Compound; Symmetry; System; measured; Functional; Remark; Result
filled skutterudite CeFe4P12; -; -; band gap = 0.1 eV (filled skutterudite, NMR); OFR2; -; calculated band-gap energy 0.48 eV
SrCu2O2; I41/amd; -; -; optB88-vdW; -; V/N 14.8 Å3/atom
rock-salt SrO; Fm-3m; -; bulk modulus = 91.2 GPa (adiabatic); rVV10; -; bulk modulus B 90 GPa
rock-salt SrTe; Fm-3m; -; -; SCAN; -; V/N 37.1 Å3/atom
Y2Mo4O15; P21/c; -; -; r2SCAN0; -; calculated minimum direct band gap 6.12 eV
alpha-InCl; P213; on the r2SCAN+rVV10 structure; -; HISS; -; calculated minimum direct band gap 2.79 eV
NaSc(SeO3)2; Pnma; structure relaxed at the r²SCAN level; optical gap = 5.5 eV (298 K, UV-vis diffuse reflectance); DFT-HSE06; -; calculated band-gap energy 5.38 eV
rhombohedral KIO3; R3m; -; KIO3 (P1): optical gap = 4.02 eV (single crystal, 298 K, optical absorption edge); r2SCANh; -; calculated minimum direct band gap 3.73 eV
rock-salt AgCl; Fm-3m; -; shear modulus = 7.1 GPa, Young's modulus = 20 GPa, Poisson's ratio = 0.41 (cerargyrite), C11 = 60.1 GPa (single crystal, 293 K, ultrasonic), C12 = 36.2 GPa (single crystal, 293 K, ultrasonic); DFT (LDA); -; "isotropic shear modulus 8.86 GPa; effective isotropic Young modulus Y 25.5 GPa; ν (polycrystalline) 0.439; single-crystal elastic constant C11 97.8 GPa; single-crystal elastic constant C12 55.4 GPa; single-crystal elastic constant C13 55.4 GPa"
rock-salt NaF; Fm-3m; -; highest zone-centre phonon = 250.5 cm⁻¹; revTPSS; without LO-TO splitting; highest Γ-point phonon frequency 232 cm^-1
cyanospinel K2Hg(CN)4; -; -; -; AM05; -; "single-crystal elastic constant C33 19.7 GPa; single-crystal elastic constant C44 3.4 GPa; single-crystal elastic constant C66 3.4 GPa"
pyrite-type RuSe2; -; -; a = 5.921 Å (pyrite); r2SCAN+D4; -; unit-cell edge length a 5.953 Å
L12 ScRh3; -; -; formation enthalpy = -206.8 kJ/mol (powder, direct synthesis calorimetry); BEEF-vdW; -; formation energy -0.63 eV atom⁻¹
ZnAs; Pbca; -; -; B3LYP; -; formation energy -0.20 eV atom⁻¹
ferroelectric LiTaO3; -; structure relaxed at the r²SCAN level; band gap = 4.7 eV; an optimally tuned hybrid with spin-orbit coupling; -; calculated band-gap energy 5.94 eV
empressite (AgTe); -; -; a = 20.1, b = 8.882, c = 4.614 Å (diffraction, on the paper's own axes); DFT-PBEsol; -; "unit-cell edge length a 19.676 Å; lattice constant b 8.854 Å; c-axis length 4.592 Å"
trirutile ZnTa2O6; -; -; ZnTa2O6 (Pbcn): static permittivity = 37.6 (ceramic, microwave frequency); PBE+D3; -; static dielectric constant κ 42.0
B2 HfRu; Pm-3m; -; volume = 16.77 Å³/atom (diffraction); MS2; -; V/N 16.5 Å3/atom
Ni3V2O8; Cmce; -; ordered moment = 2.4 μB (single crystal, for Ni, 0.1 K, single-crystal neutron diffraction); rVV10; -; site-resolved spin magnetic moment of Ni 1.48 μB
ErPdSb; F-43m; -; -; OFR2; -; V/N 22.6 Å3/atom
cubic perovskite KTaO3; -; structure relaxed at the r²SCAN level; band gap = 3.62 eV (cubic perovskite, 286 K, second of two analyses of same data, Faraday effect); DFT-HSE06; -; calculated band-gap energy 3.54 eV
rock-salt CsH; Fm-3m; -; -; BEEF-vdW; -; "isotropic shear modulus 6.57 GPa; effective isotropic Young modulus Y 15.7 GPa; ν (polycrystalline) 0.195; single-crystal elastic constant C11 19.9 GPa; single-crystal elastic constant C12 2.9 GPa; single-crystal elastic constant C13 2.9 GPa"
NaCl-type AgF; -; -; zone-centre TO phonon = 5.1 THz (NaCl structure); BLYP; without LO-TO splitting; highest Γ-point phonon frequency 141 cm^-1
KFeO2; Pbca; -; a = 5.6, b = 11.26, c = 15.941 Å (320 K, neutron powder diffraction, on the paper's own axes); LAK; -; "unit-cell edge length a 5.608 Å; lattice constant b 11.262 Å; c-axis length 15.916 Å"
orthorhombic CrB; -; -; a = 2.967, b = 7.868, c = 2.931 Å (Guinier-Hägg X-ray diffraction, on the paper's own axes); DFT-HSE06; -; "unit-cell edge length a 2.901 Å; lattice constant b 7.860 Å; c-axis length 2.933 Å"
GdRu2; P63/mmc; -; a = 5.271, c = 8.904 Å (MgZn2 type); vdW-DF-cx; -; "unit-cell edge length a 5.212 Å; c-axis length 8.894 Å"
BiTeCl; P63mc; -; -; PBE+D3; -; V/N 32.5 Å3/atom
rock-salt VN; -; -; -; DFT-PBEsol; -; magnetic moment 0.00 Bohr magnetons per atom
KTiO(AsO4); Pna21; -; a = 13.138, b = 6.582, c = 10.787 Å (diffraction, on the paper's own axes); revPBE+D3; -; "unit-cell edge length a 13.192 Å; lattice constant b 6.627 Å; c-axis length 10.755 Å"
T′-Nd2CuO4; I4/mmm; -; -; r2SCAN0; 4f levels left out; calculated band-gap energy 3.88 eV
K2EuGeSe5; P21/c; -; -; rVV10; -; formation energy -1.04 eV atom⁻¹
Li2Pd3B; P4332; -; volume = 12.83 Å³/atom (diffraction); r2SCAN+D3; -; V/N 12.7 Å3/atom